Mn₂BaAs₂ (space group I4/mmm, #139) by r²SCANh → lattice parameter a 4.199 Å, lattice parameter c 13.562 Å [lab value: a = 4.169, c = 13.473 Å (tetragonal ThCr2Si2-type, single crystal, 293 K, single-crystal x-ray diffraction)]
LiSrAl3N4 (space group P-1) by rev-vdW-DF2 → lattice parameter a 5.854 Å, lattice parameter b 7.489 Å, lattice parameter c 9.944 Å, interaxial angle alpha 83.62 deg, angle between the a and c axes 76.84 deg, unit-cell parameter γ 79.58 deg
stannite ZnCu₂GeSe₄ (space group I4̄2m, #121) by PBEsol → lattice parameter a 5.558 Å, lattice parameter c 11.081 Å [lab value: a = 5.61, c = 11.047 Å (stannite, 300 K)]
Sn2P2S6 (space group Pc) by r2SCAN → lattice parameter a 6.601 Å, lattice parameter b 7.577 Å, lattice parameter c 11.885 Å, angle between the a and c axes 123.88 deg [lab value: a = 6.529, b = 7.485, c = 11.317 Å (on the paper's own axes)]
trippkeite (CuAs₂O₄) by rev-vdW-DF2 → lattice parameter a 8.693 Å, lattice parameter c 5.601 Å [lab value: a = 8.55 Å (trippkeite)]
thortveitite-type Mn₂P₂O₇ (space group C2/m, #12) by PBEsol → lattice parameter a 6.617 Å, lattice parameter b 8.514 Å, lattice parameter c 4.549 Å, angle between the a and c axes 102.87 deg [lab value: a = 6.62, b = 8.578, c = 4.538 Å (powder, 296 K, X-ray diffraction, on the paper's own axes)]
antifluorite K₂O by optB86b-vdW → lattice parameter a 6.362 Å [lab value: a = 6.449 Å (antifluorite)]
α-Cr by optB86b-vdW → lattice parameter a 2.839 Å [lab value: a = 2.881 Å (cubic, unreacted Cr layer in SiC/Cr/SiC diffusion bond, X-ray diffraction)]
Ag₂KSbS₄ (space group I4̄2m, #121) by LAK → lattice parameter a 6.951 Å, lattice parameter c 8.882 Å [lab value: a = 6.886, c = 8.438 Å (diffraction)]
TiBr₄ (space group Pa3̄, #205) by r2SCAN → lattice parameter a 11.584 Å [lab value: a = 11.3 Å (cubic, X-ray diffraction)]
Au₂Ti (space group I4/mmm, #139) by revPBE → lattice parameter a 3.483 Å, lattice parameter c 8.670 Å [lab value: a = 3.419 Å]
FeCaSi₂O₆ (space group C2/c, #15) by r²SCAN+D4 → lattice parameter a 9.825 Å, lattice parameter b 8.956 Å, lattice parameter c 5.219 Å, angle between the a and c axes 104.28 deg [lab value: a = 9.845, b = 9.029, c = 5.245 Å (single crystal, 298 K, single-crystal X-ray diffraction, on the paper's own axes)]